{"formula": "hexagonal Zr₂B₂Bi", "sg": "#187", "xc": "r²SCAN", "atomic volume [Å³/atom]": 15.7}
{"formula": "cubic LiMnPdSn", "sg": "#216", "xc": "r²SCAN", "magnetic moment per atom [μ_B/atom]": 1.05}
{"formula": "monoclinic Ac₂CoMnO₆", "sg": "#12", "xc": "PBE+U", "ΔHf [eV/atom]": -2.71}
{"formula": "NiSbSe", "sg": "P213", "xc": "PBE", "calculated energy band gap [eV]": 0.00}
{"formula": "cubic Ba₂ReMnH₆", "sg": "#225", "xc": "r²SCAN", "ΔHf [eV/atom]": -0.21}
{"formula": "monoclinic Li₃Ta₃Pd₂Pt₄", "sg": "#8", "xc": "r²SCAN", "K0 [GPa]": 89}
{"formula": "monoclinic Cu₂ThSe₃", "sg": "#12", "xc": "r²SCAN+rVV10", "magnetic moment per atom [μ_B/atom]": 0.00}
{"formula": "tetragonal Li₅Yb₂Bi₂As", "sg": "#107", "xc": "r²SCAN+rVV10", "ΔHf [eV/atom]": -0.84}
{"formula": "monoclinic Ba₃Be₂Si₂O₉", "sg": "#5", "xc": "r²SCAN", "ΔHf [eV/atom]": -3.11}
{"formula": "orthorhombic K₂(H₂SO₄)(HSO₄)₂", "sg": "#43", "xc": "r²SCAN+rVV10", "calculated energy band gap [eV]": 6.18}
{"formula": "K3SrMgSbO6", "sg": "C2", "xc": "HSE06", "calculated energy band gap [eV]": 4.42}
{"formula": "trigonal NaLiSiF₆", "sg": "#149", "xc": "HSE06", "calculated energy band gap [eV]": 10.10}
{"formula": "La5Sb3", "sg": "P63/mcm", "experiment": "formation enthalpy = -853.7 kJ/mol (300 K, direct-reaction isoperibol calorimetry)", "xc": "r²SCAN+rVV10", "ΔHf [eV/atom]": -1.19}
{"formula": "KTaCl6", "sg": "P312", "xc": "r²SCAN+rVV10", "ρ_calc [g/cm3]": 2.98, "cohesive energy Ec [eV/atom]": 3.96}
{"formula": "monoclinic NaMgBO₃", "sg": "#15", "xc": "HSE06", "calculated energy band gap [eV]": 5.66}
{"formula": "triclinic K₄Hf₃Sn₂S₁₀", "sg": "#2", "xc": "HSE06", "calculated energy band gap [eV]": 1.60}
{"formula": "hexagonal Sr₂InTa₃O₁₁", "sg": "#176", "xc": "HSE06", "calculated energy band gap [eV]": 5.60}
{"formula": "trigonal Fe₂Cr₅S₈", "sg": "#164", "xc": "PBE", "largest local moment [Bohr magnetons]": 2.62, "volume magnetization μ0M [T]": 0.43, "magnitude of the spin polarization at the Fermi level [%]": 57}
{"formula": "orthorhombic LaPdCd₂", "sg": "#63", "xc": "PBE", "magnetic moment per atom [μ_B/atom]": 0.00}
{"formula": "cubic ThRhAs", "sg": "#216", "xc": "r²SCAN+rVV10", "magnetic moment per atom [μ_B/atom]": 0.00}
{"formula": "orthorhombic KMnCrSe₂", "sg": "#66", "xc": "r²SCAN", "atomic volume [Å³/atom]": 23.8}
{"formula": "Li3Ni2CoO6", "sg": "C2/m", "xc": "r²SCAN+U", "remark": "the magnetic order is undecided", "magnetic moment per atom [μ_B/atom]": 0.00}
{"formula": "AgBaOBr", "sg": "Pmma", "xc": "PBE", "ρ_calc [g/cm3]": 4.60, "energy relative to competing phases [meV atom⁻¹]": 71, "cohesive energy Ec [eV/atom]": 3.75}
{"formula": "Ni3Al6Si", "sg": "I4/mmm", "xc": "r²SCAN", "atomic volume [Å³/atom]": 14.1}
{"formula": "tetragonal ordered Mg₀.₅Zn₀.₅S", "sg": "#122", "xc": "PBE", "ρ_calc [g/cm3]": 2.95, "energy relative to competing phases [meV atom⁻¹]": 16, "cohesive energy Ec [eV/atom]": 3.30}
{"formula": "orthorhombic CoICl", "sg": "#24", "case": "double counting: following, kelvin: 600", "xc": "PBEsol+DMFT at 600 K", "spectral weight on magnetic ions normalised to the total at the poorer edge of the DMFT energy gap, assigned 0 if there is no gap or a broad band sets it [%]": 69}
{"formula": "YRhSn", "sg": "P-62m", "xc": "r²SCAN", "atomic volume [Å³/atom]": 20.9}
{"formula": "BaCeO3", "sg": "R-3", "experiment": "BaCeO3 (Pnma): volume = 17.01 Å³/atom (diffraction)", "xc": "PBE", "atomic volume [Å³/atom]": 18.9}
{"formula": "LiCr2F6", "sg": "Pc", "xc": "a test of r²SCAN+U's magnetic order (no splitting calculated)", "mean AM spin splitting at the HSE06 level [eV]": 0.000}
{"formula": "monoclinic Tl₂Cu₂O₃", "sg": "#12", "xc": "r²SCAN+rVV10", "largest local moment [Bohr magnetons]": 0.52, "volume magnetization μ0M [T]": 0.00, "energy by which FM order is favored over the best competing order [meV per magnetic atom]": -102.5}
{"formula": "CaAl2ThO6", "sg": "R32", "xc": "r²SCAN", "magnetic moment per atom [μ_B/atom]": 0.00}
{"formula": "ZrTa2B6", "sg": "P63/mmc", "case": "compare: mixture", "xc": "LDA", "band gap calculated within the local density approximation [eV]": 0.00}